B substituting for Al (site 3 of 3) in In2Ga2Al3N7 [Cm] (1 in 6) was studied in r2SCAN meta-GGA, where its calculated widest gap near the Fermi level equals 1.817 eV and its calculated gap between filled and empty levels equals 1.817 eV. Within HSE06 hybrid DFT, the Se1 Te2 Zn3 (010) surface [No. 9] (12.6 Å slab) is found to have a calculated band gap of 2.4 eV. the As2 Hf1 La1 (11-20) surface [No. 166] (10.0 Å slab) was studied in optB86b-vdW, where its density of states within about 0.2 eV of the Fermi level equals 0.386 states/eV per atom. Within r2SCAN-L, an ultrathin sheet of As2 O3 [No. 4] (2-layer slab) is found to have an ionization potential of 6.0 eV. the Ge3 S1 Se1 Te1 (010) surface [No. 8] (4.0 Å slab) was studied in DFT-LDA, where its ionization potential equals 5.1 eV. Within DFT (PBEsol), the Ca1 In1 La1 Zn1 (110) surface [No. 216] (5.3 Å slab) is found to have a density of states within about 0.2 eV of the Fermi level of 0.704 states/eV per atom. A (001) film of LaIrGe (about 10 Å thick (on the ordered crystal's own axes)) was studied in DFT-LDA, where its work function equals 3.7 eV. A neutral Au-on-Pd antisite in Pd2AuSn [P4/mmm] (32-atom cell) was studied in HSE06 hybrid DFT, where its density of states within about 0.4 eV of the Fermi level equals 0.406 states/eV per atom. A (10-10) film of Mn2Fe3Al4 (about 14 Å thick (on the ordered crystal's own axes), with Si for the outermost Al) was studied in DFT (PBEsol), where its density of states within about 0.2 eV of the Fermi level equals 0.813 states/eV per atom, its spin polarisation near the Fermi level equals -20.44 % and its largest spin moment on one atom equals 3.320 μB. Within HSE06 hybrid DFT, the (010) surface of Pd5Se4 [P21/c] (9.2 Å film) is found to have a density of states within about 0.2 eV of the Fermi level of 0.380 states/eV per atom. the Cd3 Hg2 S4 Te1 (100) surface [No. 44] (8.5 Å slab) was studied in vdW-DF2 (remark: doubtful: it includes the strain energy of another functional's geometry), where its surface energy equals 0.3 J/m2. Within PET-OMat-S (machine-learned potential), the Cd1 O2 Zn1 (010) surface [No. 36] (12.6 Å slab) is found to have a surface energy of 0.9 J/m2. A neutral Pd interstitial in Y3RhPd2InSn2 [Cm] (27-atom cell) was studied in r2SCAN meta-GGA, where its density of states within about 0.4 eV of the Fermi level equals 0.449 states/eV per atom. Within rev-vdW-DF2, NbV3O10 [Pm] is found to have a volume of 12 Å³/atom. Within r2SCAN meta-GGA, the Ga3 Hf4 V1 (101) surface [No. 140] (11.6 Å slab) is found to have a density of states within about 0.2 eV of the Fermi level of 0.946 states/eV per atom. Within SCAN, Ge1 Si5 [No. 31] is found to have a calculated band gap of 0.8 eV. Mg1 Sb2 Sn1 [No. 122] was studied in r2SCAN meta-GGA, where its formation energy equals -0.2 eV/atom. Within r2SCAN+rVV10, Si_N in rhombohedral BN (1 out of 32) (remark: doubtful) is found to have a lattice constant c of 10.85 Å and a change in volume per atom of 11.94 %. S4 Se2 Sn2 Ta1 [No. 164] was studied in r2SCAN+D3(BJ), where its lattice constant a equals 3.618 Å and its lattice constant c equals 18.12 Å. Cu_Zn in In2 Ti1 Zn1 [No. 123] (1 out of 8) was studied in MACE-MPA-0 (machine-learned potential), where its substitution energy equals 0.0 eV. Cu1 Rh5 [No. 123] was studied in r2SCAN meta-GGA, where its density of states within about 0.2 eV of the Fermi level equals 1.291 states/eV per atom. Vac_Pd (q = 0) in Mo1 Pd4 [No. 87] (Pd-rich environment, 30 atoms per supercell) was studied in PET-OMAD-S (machine-learned potential), where its formation energy equals 2.0 eV. Co3 Ir1 [No. 187] was studied in HSE06 hybrid DFT, where its density of states within about 0.2 eV of the Fermi level equals 0.321 states/eV per atom, its spin polarisation near the Fermi level equals -29.49 % and its largest spin moment on one atom equals 2.261 μB. Within PET-OMat-S (machine-learned potential), Y6Bi3TeSe2 [C2/m] (remark: without LO-TO splitting) is found to have a highest zone-center phonon of 171 cm-1. An ultrathin sheet of Mo2 S3 Se1 [No. 26] (1 layer thick) was studied in HSE06+D3 (remark: doubtful), where its ionization potential equals 6.4 eV. Within DFT (PBEsol), F6 Li2 Te1 [No. 162] is found to have a formation energy of -2.5 eV/atom. In2 Se6 Zn3 [No. 146] was studied in HSE06 hybrid DFT, where its calculated band gap equals 1.9 eV. Within DFT (PBEsol), Zr substituting for La in LaPd [Pnma] (25% Zr) is found to have a density of states within about 0.4 eV of the Fermi level of 0.783 states/eV per atom. Within r2SCAN meta-GGA, Vac_Ir (q = 0) (next to 9 Ir and 3 Pt) in Co1 Ir2 Pt1 [No. 160] (supercell of 36 atoms) is found to have a mean outward shift of the defect site's first shell of neighbours of -0.038 Å and a largest shift of a host atom of 0.069 Å. Within PBEsol+DMFT, Cu_Co in Al5 Co1 Ir4 [No. 123] (1 out of 4) is found to have a largest lasting moment of a d shell in the paramagnet of 0.384 μB and a largest instantaneous moment of a d shell of 1.379 μB. Within r2SCAN+D3(BJ), V5S8 [C2/m] is found to have a density of states within about 0.4 eV of the Fermi level of 0.428 states/eV per atom, a spin polarisation near the Fermi level of 69.71 % and a largest spin moment on one atom of 1.929 μB. Experiment gives it an ordered moment of 1.5 μB (for V, neutron diffraction). Within DFT-LDA, the Se1 Zr3 (110) surface [No. 82] (7.8 Å slab) (remark: doubtful: it includes the strain energy of another functional's geometry) is found to have a surface energy of 1.6 J/m2.